With HSE, we obtain for ordered Sn₀.₅Ge₀.₅Sc₂S₄ in R3m, rhombohedral (at the lattice parameters of SnGeSc₄Se₈) a calculated band-gap energy of 2.0 eV.
Calculations on Zr4MoGa3 in I4/mcm (at 8 GPa) with HSE12s yield a calculated band-gap energy of 0.0 eV.
With HSE06+D3, we obtain for C$_6$Br$_6$ in P2$_1$/c, #14 (biaxial ε$_∥$ = +1.5%, (100) plane) a calculated band-gap energy of 3.6 eV.
With HSE12s, we obtain for TaHf$_7$N$_4$ in P3m1, #156 a calculated band-gap energy of 0.0 eV.
Calculations on SrV$_{10}$O$_{15}$ in Cmce, #64 (uniaxial [010] strain of +2%) with r²SCAN (remark: doubtful) yield a calculated band-gap energy of 0.0 eV.
With evGW0@r2SCAN, we obtain for RbCaSbBr$_6$ in P-31m, #162 a calculated band-gap energy of 3.3 eV.
With RS-DDH+SOC, we obtain for ordered PbS$_{0.25}$Se$_{0.5}$Te$_{0.25}$ in P2/m, #10 (remark: doubtful: the k-mesh, or the interpolation on it, may be too coarse) a calculated band-gap energy of 0.3 eV.
Calculations on Ag2AlGaO4 in R-3m with DFT-LDA yield a calculated band-gap energy of 1.2 eV.
With GGA-PBEsol, we obtain for Hf$_4$C$_2$GeZn in P-6m2, #187 a calculated band-gap energy of 0.0 eV.
With TM, we obtain for cubic SrNbO$_3$ (biaxial ε$_∥$ = +0.8%, (111) plane) a calculated band-gap energy of 0.0 eV.
Calculations on Mg$_3$TeSe$_2$ in Immm, #71 (biaxial ε$_∥$ = +2%, (010) plane) with GLLB-SC yield a calculated band-gap energy of 2.4 eV.
Calculations on W$_4$C$_3$ in R-3m, #166 with HSE12+SOC yield a calculated band-gap energy of 0.0 eV.
Calculations on orthorhombic YAlO$_3$ (biaxial ε$_∥$ = +0.5%, (001) plane) with r²SCAN yield a calculated band-gap energy of 6.3 eV.
Calculations on CaY$_2$O$_4$ in Fd-3m, #227 (lattice fixed to that of CaLa$_2$O$_4$) with GGA-PBEsol yield a calculated band-gap energy of 3.4 eV.
With MGGAC, we obtain for Ag$_2$SiTe$_3$ in Cm, #8 a calculated band-gap energy of 0.0 eV.
Calculations on zircon ScVO$_4$ (biaxial ε$_∥$ = -1.5%, (110) plane) with HSE yield a calculated band-gap energy of 4.3 eV. In experiments on unstrained ScVO4 (I41/amd), the optical gap is 3.49 eV (77 K, lowest band of the luminescence excitation spectrum).